double perovskite CdBa₂TeO₆, neutral vacancy on the O sublattice (V_O), 30-atom cell; r²SCAN+D3(BJ); computed maximum gap around the Fermi energy 0.216 eV; computed highest occupied to lowest unoccupied eigenvalue gap 0.092 eV; vs measured: undoped CdBa2TeO6 (I4/m): band gap = 3.3 eV (powder, diffuse reflectance)
hexagonal Ga₃PtSr₃Ge₂ (P6̄2m, no. 189); DFT-r2SCAN (remark: doubtful); average DOS within approximately ±0.2 eV of the Fermi level 0.360 states/eV per atom
In5GaP6 (P3m1), neutral In vacancy (site 3 of 5), 36-atom cell, from the pure elements; DFT-PBEsol (remark: doubtful); E_f 4.1 eV
tetragonal WFeO₄Cl (P4/nmm, no. 129), sheet, 1 layer; TASK (remark: not the ground state); magnetic moment 0.7 μB per atom
rhombohedral Al₂InScN₄ (R3̄m, no. 166), P dopant on a N site (P_N) (site 4 of 5), 12.5% P; DFT-r2SCAN; a-axis length 3.096 Å; c lattice constant 62.96 Å; mean dopant–neighbour distance over the 6 closest atoms 2.514 Å; lattice volume change on a per-atom basis 7.601 %
tetragonal dimanganese boride (Mn₂B) (I4/mcm, no. 140), (100) surface, 5.0 Å film; DFT-PBEsol; average DOS within approximately ±0.2 eV of the Fermi level 0.937 states/eV per atom; degree of spin polarisation around EF 6.96 %; largest on-site spin moment 2.608 μ_B
tetragonal FeMnLaSi₂ (I4̄m2, no. 119), (100) surface, 5.9 Å film; DFT-PBEsol; E_surf 1.9 J m-2
tetragonal AlPt₃ (P4/mbm, no. 127), Ca dopant on a Pt site (Ca_Pt) (site 3 of 3), 1 in 24; DFT-HSE06 (remark: doubtful: a label or description may not fit the structure that was computed); average DOS within approximately ±0.4 eV of the Fermi level 0.364 states/eV per atom